{"compound": "UGeO4", "space_group": "I4_1/amd", "method": "r²SCAN", "total magnetic moment per atom [μB per atom]": 0.33}
{"compound": "Ni2Cu3", "space_group": "Immm", "method": "SCAN+rVV10", "total magnetic moment per atom [μB per atom]": 0.16}
{"compound": "MnAl", "space_group": "Pm-3m", "method": "TM", "total magnetic moment per atom [μB per atom]": 0.95}
{"compound": "LaCr2Si2", "space_group": "I4/mmm", "method": "r²SCAN", "total magnetic moment per atom [μB per atom]": 0.00}
{"compound": "NaPuCO5", "space_group": "P63/mmc", "system": "+1.2% biaxial strain in the (11-20) plane", "method": "r²SCAN", "total magnetic moment per atom [μB per atom]": 0.38}
{"compound": "BaCr3O4", "space_group": "Cmmm", "method": "GGA-PBEsol", "remark": "not the ground state", "total magnetic moment per atom [μB per atom]": 1.34}
{"compound": "CrInTe4", "space_group": "P2/m", "method": "LDA", "total magnetic moment per atom [μB per atom]": 0.00}
{"compound": "Ag2MoBr6", "space_group": "R-3", "system": "+1% uniaxial strain along [11-20]", "method": "r²SCAN+rVV10", "total magnetic moment per atom [μB per atom]": 0.22}
{"compound": "Cr5NiTe8", "space_group": "P2/m", "system": "ε_biax = -1.5% in the (001) plane", "method": "GGA-PBEsol", "total magnetic moment per atom [μB per atom]": 1.01}
{"compound": "PdNi2", "space_group": "P-3m1", "method": "BEEF-vdW", "total magnetic moment per atom [μB per atom]": 0.55}
{"compound": "CoAl2TeO8", "space_group": "Cmmm", "method": "PBEsol+SOC", "total magnetic moment per atom [μB per atom]": 0.08}
{"compound": "NpP", "space_group": "P6_3/mmc", "method": "AM05", "total magnetic moment per atom [μB per atom]": 1.80}
{"compound": "Fe", "space_group": "Fm-3m", "system": "ε = +1.5% along [111], all other strain components zero", "experimental value": "unstrained Fe (Im-3m): saturation moment per atom 2.22 μB (bulk)", "method": "WC", "remark": "doubtful: differences from other cells or methods may come from unequal k-meshes, smearings or other settings", "total magnetic moment per atom [μB per atom]": 0.45}
{"compound": "MnV2S2Se2", "space_group": "C2/m", "system": "spins up-up-down", "method": "r²SCAN", "total magnetic moment per atom [μB per atom]": 0.42}
{"compound": "Cd3MnS2Se2", "space_group": "R-3m", "method": "r²SCAN", "total magnetic moment per atom [μB per atom]": 0.62}
{"compound": "MnNbS4", "space_group": "P2/m", "method": "LDA", "remark": "doubtful: it relaxed to a cell whose proportions differ from the given one's by over 8%", "total magnetic moment per atom [μB per atom]": 0.29}
{"compound": "MnFe8Pd2Ni", "space_group": "Pmm2", "system": "+2.4% axial strain in the [001] direction", "method": "BEEF-vdW", "remark": "doubtful", "total magnetic moment per atom [μB per atom]": 1.42}
{"compound": "MnB2SiO6", "space_group": "R-3", "method": "MS-PBEl", "total magnetic moment per atom [μB per atom]": 0.50}
{"compound": "Ni3Fe", "space_group": "Pmmm", "experimental value": "Ni3Fe (Pm-3m): saturation moment per atom 1.183 μB (magnetic induction)", "method": "r²SCAN-L", "total magnetic moment per atom [μB per atom]": 1.17}
{"compound": "Fe3Zn", "space_group": "Fm-3m", "method": "HSE", "total magnetic moment per atom [μB per atom]": 2.06}
{"compound": "NpSn3", "space_group": "P4/mmm", "system": "ε_biax = +1% in the (100) plane", "method": "LDA", "total magnetic moment per atom [μB per atom]": 0.00}
{"compound": "MnRh2Ga4", "space_group": "P4/mmm", "method": "HSE", "total magnetic moment per atom [μB per atom]": 0.00}
{"compound": "Ti2NbTe4", "space_group": "C2/m", "method": "GGA-PBEsol", "total magnetic moment per atom [μB per atom]": 0.09}
{"compound": "Mn4P3", "space_group": "C2/m", "system": "keeping the Mn4As3 lattice", "method": "HSE", "total magnetic moment per atom [μB per atom]": 2.01}
{"compound": "SnVF5", "space_group": "Immm", "system": "AFM, alternating (001) planes", "method": "GGA-PBEsol", "total magnetic moment per atom [μB per atom]": 0.00}
{"compound": "NbVPt14", "space_group": "Imm2", "method": "r²SCAN", "total magnetic moment per atom [μB per atom]": 0.07}
{"compound": "SrCaNi4F12", "space_group": "C2/m", "method": "B1WC", "total magnetic moment per atom [μB per atom]": 0.44}
{"compound": "MnCoB2", "space_group": "Pmc21", "experimental value": "Co0.5Mn0.5B (alloy, Pnma): saturation moment per atom 0.4245 μB (VSM)", "method": "r²SCAN", "total magnetic moment per atom [μB per atom]": 0.58}
{"compound": "Ba2MnTaO6", "space_group": "Fm-3m", "system": "keeping the Ba2YbTaO6 lattice", "method": "GGA-PBEsol", "total magnetic moment per atom [μB per atom]": 0.40}
{"compound": "L12 Fe3Ga", "system": "ε = +2% along [110], all other strain components zero", "method": "optB88-vdW+SOC", "total magnetic moment per atom [μB per atom]": 1.73}
{"compound": "MnTiMoCo", "space_group": "P4mm", "method": "TASK", "remark": "doubtful", "total magnetic moment per atom [μB per atom]": 0.75}
{"compound": "CaNi4O8", "space_group": "R-3m", "method": "MS0", "total magnetic moment per atom [μB per atom]": 0.15}